First-principles data

According to r²SCAN, GaLaN3Sc (space group P3m1, trigonal) has a computed band-gap energy of 1.0 eV.
Experiment gives Ta3N5 (Cmcm) a volume of 12.73 Å³/atom (diffraction). According to CHGNet 0.3.0+D3(BJ) (machine-learned potential), Ta3N5 (space group Cmcm) has a volume of 13 Å³/atom.
According to MACE-MPA-0 (machine-learned potential), SnGe3Si2N8 (space group Pm) has a Voigt–Reuss–Hill shear modulus of 68.45 GPa, an E_VRH of 178.3 GPa, an isotropic Poisson ratio (VRH) of 0.303, a Vickers hardness (empirical model) of 10.34 GPa, a longitudinal wave velocity of the polycrystalline aggregate of 7.116 km/s and a S-wave velocity of the polycrystalline material of 3.786 km/s.
According to GGA-PBEsol, simple cubic elemental tin has a N(E) within ~0.4 eV of E_F of 0.556 states/eV per atom.
According to GGA-PBEsol, In3AlAs4 (space group R3m) (-0.8% biaxial strain in the (0001) plane) (remark: doubtful: the gap is so narrow that the bands may be crossed or inverted) has a computed minimum direct band gap of 0.028 eV.
At the LDA level, dicadmium stannate (Cd2SnO4) (space group Imma, orthorhombic) (constrained to the Zn2SnO4 lattice) (remark: doubtful) shows a hole conductivity effective mass (directional harmonic mean) of 2.766 m0.
According to r2SCAN+D3(BJ), TaNbC2 (space group R-3m) (+3% biaxial strain in the (0001) plane) has a volume of 12 Å³/atom.
According to PBE+D3(BJ), GaIn3S2Se2 (space group P3m1, trigonal) (biaxial ε_∥ = +4.5%, (0001) plane) has a perpendicular strain ε_⊥ along the (0001) normal of -4.089 %.
According to rev-vdW-DF2, Bi2GeSb2Te7 (space group P-3m1, trigonal) (biaxial ε_∥ = -0.5%, (0001) plane) has a perpendicular strain ε_⊥ along the (0001) normal of 0.517 %.
At the GGA-PBE level, Hf3O8Zr (space group P-4m2, tetragonal) (under 12 GPa pressure) shows a unit cell dimension a of 3.959 Å, a c-axis lattice parameter of 10.28 Å, a ρ of 7.781 g/cm³, a mean nearest-neighbor separation of 2.032 Å and an avg. NN distance at the Hf site (6 neighbors) of 2.053 Å.
At the r²SCAN level, a sheet of S2Se2TiZr (uniaxial strain of +2% in the sheet plane, transverse to the shortest primitive vector) shows a valence band maximum below the vacuum level of 5.7 eV.
According to SevenNet-0 (machine-learned potential), Co2Fe2Ni (space group R3m, rhombohedral) has a volume of 11 Å³/atom.